PBEsol gives the (111) surface of L12 Ni3Mn in Pm-3m (8.1 Å film) a theoretical band gap of 0.00 eV. As measured, bulk Ni3Mn (ordered fcc, Pm-3m) has a band gap of 0 eV (metallic, no gap).
LDA predicts that a sheet of 1T-TiTe2 in P-3m1 (1 layer) has a theoretical band gap of 0.00 eV. In the lab, bulk TiTe2 (P-3m1) shows a band gap of 0 eV (metallic, no gap).
HSE06@PBE predicts that a freestanding sheet of 4H-GaSe (3-layer) has a theoretical band gap of 1.94 eV. In experiments on GaSe (P63mc), the band gap is 3.5 eV (film, 1 layer, 77 K, scanning tunnelling spectroscopy).
PBE gives the (010) surface of GaAlAs2 in Pmc21 (20.8 Å film) a theoretical band gap of 1.30 eV.
PBE0@PBE gives ZnCd<sub>2</sub>MgTe<sub>3</sub>Se in P1, No. 1 a theoretical band gap of 2.59 eV.
HSE06@PBE gives a freestanding sheet of r-BN (4-layer) a theoretical band gap of 5.36 eV. As measured, BN (R3m) has an optical gap of 6.15 eV (film, 1 layer, 4 K, deep-UV reflectance contrast).
r2SCAN gives a (11-20)-oriented surface of GaInPAs in R3m, No. 160 (8.3 Å thick film) a theoretical band gap of 1.55 eV.
PBE0+D3(BJ) gives SnZnO<sub>3</sub> in C2/m, No. 12 a theoretical band gap of 3.96 eV. Experimentally, SnZnO3 (phase not stated) has a band gap of 3.5 eV (1e+20 carriers per cm³).
HSE06@PBE predicts that the (100) surface of Na5Cl3Br2 in C2/m (13.6 Å film) has a theoretical band gap of 5.63 eV.
PBE0@PBE predicts that ordered GaTe<sub>0.25</sub>Se<sub>0.75</sub> in Cm, No. 8 has a theoretical band gap of 2.01 eV.
PBEsol gives a slab model of the (11-20) surface of GaLiS<sub>2</sub> (roughly 8 angstroms thick, using the ordered phase's crystallographic axes, outermost sulfur atoms replaced by selenium) a theoretical band gap of 1.94 eV.
HSE06@PBE gives a (110)-oriented surface of SnS<sub>2</sub> in I-42d, No. 122 (15.2 Å thick film) a theoretical band gap of 2.49 eV. Experiment gives bulk SnS2 (hexagonal, P-3m1) a band gap of 2.3 eV.
HSE06 gives a (10-10)-oriented surface of AlN (5.4 Å thick film) a theoretical band gap of 3.70 eV. In the lab, bulk AlN (2H, P63mc) shows a band gap of 6.2 eV (300 K).
HSE06@PBE predicts that a freestanding sheet of claudetite I (As<sub>2</sub>O<sub>3</sub>) (2-layer) has a theoretical band gap of 5.12 eV. Measurements on bulk As2O3 (monoclinic, P21/c) find a band gap of 4.0 eV.
HSEsol predicts that a sheet of MoSe2 has a theoretical band gap of 2.08 eV.
HSE06 predicts that a (110)-oriented surface of tetragonal VLaO<sub>4</sub> in I4<sub>1</sub>/amd, No. 141 (7.9 Å thick film) has a theoretical band gap of 4.37 eV. Experiment gives VLaO4 (P21/c) an optical gap of 3.4 eV (roughly, from a Tauc plot that assumes an indirect gap, at room temperature, by diffuse reflectance, on a polycrystal).
HSE03 gives a freestanding sheet of HfS<sub>2</sub> a theoretical band gap of 1.92 eV.
HSEsol gives ordered Ti<sub>0.25</sub>Zr<sub>0.75</sub>S<sub>2</sub> in R-3m, No. 166 a theoretical band gap of 0.59 eV.
HSE06@PBE gives NbTaO<sub>5</sub> in Pmc2<sub>1</sub>, No. 26 a theoretical band gap of 4.59 eV.
HSEsol gives a freestanding sheet of Hf<sub>4</sub>S<sub>4</sub>TeSe<sub>3</sub> a theoretical band gap of 0.91 eV.
HSE06@PBE gives a (11-20)-oriented surface of ferroelectric NbLiO<sub>3</sub> (7.7 Å thick film) a theoretical band gap of 4.75 eV. Measurements on bulk NbLiO3 (R3c) find an optical gap of 3.8 eV (optical absorption).
WC predicts that PbSO3 in P21/m has a theoretical band gap of 3.12 eV.
PBE+D3 predicts that a slab model of the (110) surface of ZnSe (ca. 10 Å thick, outermost selenium exchanged for oxygen) has a theoretical band gap of 0.55 eV.
PBE gives a slab model of the (110) surface of Co (thickness t ≈ 9 Å) a theoretical band gap of 0.00 eV.
RPBE gives Cd4S3O in Pm-3m a theoretical band gap of 0.00 eV.
PBE gives a slab model of the (110) surface of InSb (thickness t ≈ 12 Å) a theoretical band gap of 0.51 eV.
GW (G0W0 from PBE) gives Mo<sub>3</sub>WS<sub>6</sub>Te<sub>2</sub> in Pm, No. 6 a theoretical band gap of 0.67 eV.
r2SCAN gives ferroelectric LiTaO3 in R3c a theoretical band gap of 3.86 eV. In the lab, it shows a band gap of 4.6 eV.
HSE06@PBE gives the (111) surface of Cs2SnI6 in Fm-3m (13.9 Å film) a theoretical band gap of 1.21 eV.
WC predicts that a (111)-oriented surface of HgPt<sub>3</sub> in Pm-3m, No. 221 (6.9 Å thick film) has a theoretical band gap of 0.00 eV.
HSE06@PBE gives MgNa<sub>2</sub>SiO<sub>4</sub> in Pc, No. 7 a theoretical band gap of 5.65 eV.
revPBE+D3(BJ) predicts that Ga2NAs in R3m has a theoretical band gap of 0.00 eV.